Computed values

Formula	Symmetry	System	Theory	Remark	Result	measured
ordered Mg0.5Zn0.5O	#156	N substitutional on O (next to 1 Mg and 3 Zn), 16.7% N doping, +2.4% biaxial strain in the (0001) plane	WC	-	total spin moment per cell 1 Bohr magnetons; largest local magnetic moment (spin contribution) 0.623 Bohr magnetons	-
Co2NiSi6(100) surface	#139	5.6 Å thick	DFT (PBEsol)	-	work function Φ 4.96 eV	-
Sn3N4	P31c	O substituting for N (site 4 of 4), 1 in 16	DFT (PBEsol)	-	energy of substitution -2.45 eV	-
hexagonal close-packed Pd	-	-	PW91	-	DOS near E_F (about ±0.2 eV) 2.445 states/eV per atom	-
wurtzite InN(10-10) surface	-	9.2 Å thick	DFT (PBE)	-	electron affinity χ 4.53 eV	InN (P63mc): electron affinity = 5.8 eV (approximate)
GeBi4Te7	#164	Sb substitutional on Te (site 2 of 4), 1 in every 21 substituted	SevenNet-0 (machine-learned potential)	doubtful: it includes the strain energy of another functional's geometry	energy of substitution 0.82 eV	-
PdPtGe	#1	neutral Pt antisite on the Pd site (site 3 of 3), supercell of 27 atoms	DFT (PBEsol)	-	DOS near E_F (about ±0.4 eV) 0.221 states/eV per atom	-
TaSi3C4(11-20) surface	#156	7.8 Å thick	r2SCAN meta-GGA	doubtful: it includes the strain energy of another functional's geometry	surface formation energy 2.35 J/m²	-
B3 AlAs(110) surface	-	14.1 Å thick	MS2	-	ionization potential 5.63 eV	AlAs (F-43m): ionisation energy = 6 eV
BiSbI6	#146	-	r2SCAN+rVV10	doubtful: it includes the strain energy of another functional's geometry	ΔE_f -0.74 eV per atom	-
TiTaGe2(010) surface	#38	8.9 Å thick	DFT (PBE)	-	DOS near E_F (about ±0.2 eV) 0.774 states/eV per atom	-
Sn3S2Se3Te	-	ultrathin sheet	DFT (PBE)	-	electron affinity χ 5.30 eV	-
Tl4TiSnF12	#164	Pb substitutional on Tl (site 2 of 2), 1 in every 8 substituted	optB88-vdW	-	total spin moment per cell 0.999 Bohr magnetons; largest local magnetic moment (spin contribution) 0.326 Bohr magnetons	-
LaYO3(11-20) surface	#164	3.8 Å thick	DFT-LDA	-	calculated minimum vertical band gap 2.882 eV	-
cubic perovskite KZnF3	#221	-	DFT (PBE)	-	average electronic part of the relative permittivity 2.352; zero-frequency electronic refractive index (directional average) 1.534; double refraction (n_e − n_o) 0.000	electronic permittivity = 2.17 (single crystal, infrared reflectivity at room temperature), refractive index = 1.53 (at 589 nm)
ordered Si0.5Ge0.25Sn0.25	#160	-	DFT (PBEsol)	-	a-axis lattice constant 4.080 Å; c 20.05 Å; calculated density 4.266 g/cc; average distance from each atom to its closest neighbor 2.452 Å; minimum pair distance r_min (H atoms omitted) 2.400 Å	-